G-type Pr2Si2O7: calculated and measured properties

Density: calculated: r²SCAN 4.82 g/cm³; HSE 4.8 g/cm³ | lab: 4.86 g/cm³ (type G (pseudo-orthorhombic, P21/n), powder, 293 K, pycnometer); 4.9 g/cm³ (α, X-ray density)
Volume: calculated: HSE 14.14 Å³/atom; r²SCAN 14.08 Å³/atom | lab: 13.87 Å³/atom (diffraction)